DFT results

r2SCAN run on orthorhombic Sc2BaSe4 [Cmcm] finished: incompressibility = 60 GPa
r2SCAN run on cubic NbN [Fm-3m] finished: incompressibility = 326 GPa; vs experiment: bulk modulus = 292 GPa (single crystal, from measured single-crystal elastic constants)
r2SCAN run on tetragonal Sn4Ru4GdSb2 [I-42m] finished: incompressibility = 132 GPa
r2SCAN run on cubic CsSnCl3 [Pm-3m] finished: incompressibility = 26 GPa
r²SCAN+rVV10 run on SrIn2As2 [P63/mmc] finished: incompressibility = 53 GPa
r2SCAN run on Mn5Ge3N [P63/mcm] finished: incompressibility = 90 GPa
r2SCAN run on GeSi2P4 [I-4] finished: incompressibility = 67 GPa
r2SCAN run on orthorhombic AlMgRbF6 [Imma] finished: incompressibility = 64 GPa
r2SCAN run on hexagonal NbO2F [P6/mmm] finished: incompressibility = 135 GPa; vs experiment: NbO2F (Pm-3m): bulk modulus = 24.8 GPa
r²SCAN+rVV10 run on orthorhombic BiBaO2I [Cmcm] finished: incompressibility = 40 GPa
r2SCAN run on LaCu2AuSi [I4mm] finished: incompressibility = 108 GPa
r2SCAN run on monoclinic Ta2Sc3N6 [C2/m] finished: incompressibility = 220 GPa
r²SCAN+rVV10 run on Mg3MnO4 [Pmmn] finished: incompressibility = 138 GPa
PBE run on hexagonal Be3FeTi3Si2 [P-62m] finished: incompressibility = 144 GPa
r²SCAN+rVV10 run on Ag3AsS4 [Pmn21] finished: incompressibility = 49 GPa
r2SCAN run on tetragonal NiK2O2 [I4/mmm] finished: incompressibility = 34 GPa
r2SCAN run on tetragonal Ta2Gd3N6 [I4/mmm] finished: incompressibility = 187 GPa
PBE run on hexagonal Ru3SmB2 [P6/mmm] finished: incompressibility = 220 GPa
r2SCAN run on tetragonal BeSc4Si5 [P4/m] finished: incompressibility = 105 GPa
r2SCAN run on TiCoBe2Ge [I4/mmm] finished: incompressibility = 149 GPa
r2SCAN run on tetragonal LiClO4 [I-4] finished: incompressibility = 8 GPa
r2SCAN run on TiW2Re2C4 [R-3m], no spin finished: incompressibility = 366 GPa
r2SCAN run on orthorhombic IrLaO3 [Pnma] finished: incompressibility = 202 GPa
r2SCAN run on C14 Mg2Y [P6_3/mmc] finished: incompressibility = 45 GPa